Within PBE0@PBE, AlB5N6 (P3m1, No. 156) (pressure: 6 GPa) is found to have a theoretical band-gap energy of 5.21 eV.
Within PBEsol, Co2AuCu2In (P3m1, No. 156) (pressure: 16 GPa) is found to have a lattice parameter along the a axis of 4.097 Å, a length of lattice vector c of 5.087 Å, a volumetric mass density of 12.50 g/cm^3, an average distance from each atom to its closest neighbor of 2.477 Å, a distance from cobalt to the closest atom in its first coordination shell of 2.474 Å and a d_max from Co to its first coordination shell of 2.883 Å.
Within HISS, urea phase I (CH4N2O) is found to have a me* of 0.80 m0.
UAg2 (Cmcm, No. 63) was studied in HSE06, where its V/N equals 23.7 Å³/atom.
Within PBEsol, Ni3Cu5 (P4mm, No. 99) (uniaxial [110] strain of +2%) is found to have a V/N of 11.1 Å³/atom.
Within r2SCAN, GdAu2Li (Fm-3m, No. 225) is found to have a largest local spin magnetic moment μ_spin of 7.199 μB.
Within GAM, Ag2AuCu5 (Imma, No. 74) (remark: doubtful: it includes the strain energy of another functional's geometry) is found to have an enthalpy of formation of 0.10 eV atom⁻¹.
Measurements on unstrained ZrO2 (P21/c) find a band gap of 5.5 eV. monoclinic ZrO2 (P21/c) (+6.75% shear strain between [100] and [010]) was studied in WC, where its theoretical band-gap energy equals 3.65 eV.
ZrTaC2 (P-3m1, No. 164) was studied in HSE06, where its C33 equals 555.3 GPa, its C44 equals 237.8 GPa, its Poisson's ratio νH in the Hill approximation equals 0.200, its polycrystalline longitudinal sound velocity equals 7.501 km s⁻¹, its transverse acoustic velocity vT in polycrystalline form equals 4.593 km s⁻¹ and its Debye temperature ΘD from the average sound velocity equals 661.6 K.
Within PBEsol, Hf4PdPtNi2Si4 (Pm, No. 6) is found to have a reciprocal of the direction-averaged inverse hole effective mass of 0.710 m0.
In experiments on InNbO4 (P2/c), a = 4.836, b = 5.771, c = 5.144 Å (powder X-ray diffraction, on the paper's own axes). Within HSE06, indium niobate (P2/c, No. 13) (-2% (001) biaxial strain) is found to have a lattice parameter along the a axis of 4.750 Å, a b-axis length of 5.674 Å, a length of lattice vector c of 5.239 Å, a volumetric mass density of 6.393 g/cm^3, an average distance from each atom to its closest neighbor of 1.940 Å and a distance from oxygen to the closest atom in its first coordination shell of 1.863 Å.
SbSO (I4/mmm) was studied in LDA+SOC, where its density of states N(E) averaged over approximately EF ± 0.2 eV equals 0.112 states/eV per atom.